1. LiGaVO4 (space group C2/c): r2SCAN+U volume 10.1 A^3/atom
2. Ca₂FeO₆Ta (space group No. 11): r2SCAN+U volume 11.7 A^3/atom
3. Au₂BaGe₂ (space group No. 129): r²SCAN volume 22.8 A^3/atom
4. InSc₂ (space group No. 194): r²SCAN volume 23.0 A^3/atom
5. Fe₂O₆TcZn (space group No. 146): r2SCAN+U volume 10.5 A^3/atom
6. AsKTi (space group No. 129): r²SCAN volume 32.9 A^3/atom
7. NdPtSn (space group No. 189): GGA-PBE volume 23.4 A^3/atom
8. BaCuSb (space group No. 194): GGA-PBE volume 29.6 A^3/atom
9. Cr₃CsSe₃ (space group No. 176): GGA-PBE volume 24.1 A^3/atom
10. Br₄CrTl₂ (space group No. 123): r2SCAN+U+rVV10 volume 33.9 A^3/atom
11. B₂BeO₆Sn (space group No. 148): r²SCAN volume 8.5 A^3/atom
12. Cl₂Fe (space group No. 58): r2SCAN+U volume 21.2 A^3/atom; vs expt.: Cl2Fe (R-3m): volume 21.91 Å³/atom (diffraction)
13. BBe₃Cr₂ (space group No. 194), no spin: r²SCAN volume 8.1 A^3/atom
14. F₆HgSi₂ (space group No. 14): r2SCAN+D4 volume 16.2 A^3/atom
15. MnTe (space group P4/nmm): HSE06 volume 33.6 A^3/atom; vs expt.: MnTe (P63/mmc): volume 24.89 Å³/atom (diffraction)
16. SbSr (space group No. 194): r²SCAN volume 37.4 A^3/atom
17. Br₃Cu₂Tl (space group No. 36): r2SCAN+rVV10 volume 26.5 A^3/atom
18. CaMn₂P₂ (space group No. 164): r²SCAN volume 19.5 A^3/atom
19. O₃OsPb (space group No. 227): r²SCAN volume 13.8 A^3/atom
20. ordered Sr₀.₅Ca₀.₅MgSi (space group No. 99): r²SCAN volume 24.5 A^3/atom
21. Cl₆ReV (space group No. 225): r2SCAN+rVV10 volume 27.5 A^3/atom
22. CuGaSnSe4 (space group I-4): r2SCAN+rVV10 volume 24.7 A^3/atom
23. Ta (space group No. 227): GGA-PBE volume 18.9 A^3/atom; vs expt.: Ta (P-421m): volume 18.44 Å³/atom (295 K, diffraction)
24. Ir₃Y₅ (space group No. 193): r²SCAN volume 23.4 A^3/atom
25. Sr2CuO3 (space group Immm): GGA-PBE volume 14.9 A^3/atom; vs expt.: volume 14.54 Å³/atom (diffraction)
26. AlV (space group No. 65): r²SCAN volume 14.5 A^3/atom
27. W5Si3 (space group I4/mcm): GGA-PBE volume 14.5 A^3/atom
28. H₇LaNi₂ (space group No. 38): r²SCAN volume 7.8 A^3/atom
29. Ca2Al3O6 (space group I-43m): r²SCAN volume 16.5 A^3/atom
30. Ba2PmBiO6 (space group C2/m): r²SCAN volume 16.5 A^3/atom
31. MnSb₂Ti (space group No. 164): r2SCAN+rVV10 volume 21.5 A^3/atom
32. Pd₃Si₂Sr (space group No. 74): r²SCAN volume 17.5 A^3/atom